Crystal  Space group  System  lab value  Functional  Remark  Electron affinity [eV]
Cd2SSe  P3m1  (11-20) surface, 6.4 Å film  -  HSE06@PBE  -  3.93
Bi2SSe2  No. 166  sheet, number of layers: 3  -  DFT (LDA)  -  5.44
cristobalite-like germanium diselenide (110) surface  No. 122  12.2 Å thick layer  -  DFT (LDA)  -  4.86
antimony sulfide (Sb2S3)  No. 62  sheet, number of layers: 3  -  r²SCAN+rVV10  -  4.15
Na3As-type sodium phosphide (0001) surface  -  13.3 Å thick layer  -  DFT-PBE  -  2.19
PbSnTe2 (110) surface  No. 123  12.7 Å thick layer  -  DFT-HSE06  -  3.38
Al2SeS  No. 186  sheet, number of layers: 3  -  PBE+D3  doubtful  4.12
WSiC2  R3m  (11-20) surface, 6.2 Å film  -  DFT-PBEsol  -  4.70
RbLaF4 (11-20) surface  No. 166  4.2 Å thick layer  -  PBEsol+D3(BJ)  -  0.62
Sc2AlN3  Immm  (001) surface, 9.2 Å film  -  DFT-PBEsol  -  2.49
KLiAu2S2 (010) surface  No. 38  8.8 Å thick layer  -  DFT-PBEsol  doubtful: the cells may differ in a second way, such as a distortion that only some of them made, so their differences needn't come from the stated change  2.71
monoclinic AlGaO3 (100) surface  No. 12  17.7 Å thick layer  -  DFT-PBEsol  -  3.89
zirconium titanate (ZrTiO4)  No. 4  (001) facet, 10.1 Å thick layer  -  DFT-PBEsol  -  1.65
ZnCd2Hg3S3Te3 (010) surface  No. 8  6.5 Å thick layer  -  DFT-r2SCAN  -  4.29
InGaO3 (0001) surface  No. 148  9.4 Å thick layer  -  DFT-PBEsol  -  4.57
Al2NP  R3m  (11-20) surface, 6.9 Å film  -  RPBE  -  3.79
diamond cubic silicon (110) surface  No. 227  H-capped slab of thickness 5.8 Å  -  DFT-PBEsol  -  3.44
r-BN  R3m  sheet, 5 layers  BN (cubic, F-43m): electron affinity -0.3 eV  HSE06@PBE  doubtful  0.89
Ga5P2As2Sb (010) surface  No. 8  6.0 Å thick layer  -  PBE0@PBE  -  4.28
orthorhombic cesium lead tribromide (010) surface  -  9.1 Å thick layer  -  PBEsol+D3(BJ)  -  2.75
WS2  P63/mmc  sheet, 2 layers  WS2 (R3m): electron affinity 3.62 eV (film, 1 layer, inverse photoemission with UPS)  PBE0@PBE  -  3.31
Mo3Se2S4  -  neutral S-on-Se antisite in a sheet, 36-atom cell  -  DFT-PBE  doubtful  4.13
Ga2TeSe  -  sheet  -  DFT-PBE  doubtful  3.98
InGaN2  Cm  (010) surface, 6.7 Å film  -  PBE0@PBE  -  4.07